How well do first-principles methods describe K3NbO(HF2)F5 (C2/c)?

Volume: calculated: r2SCAN 15.99 Å³/atom | expt.: 16.28 Å³/atom (diffraction)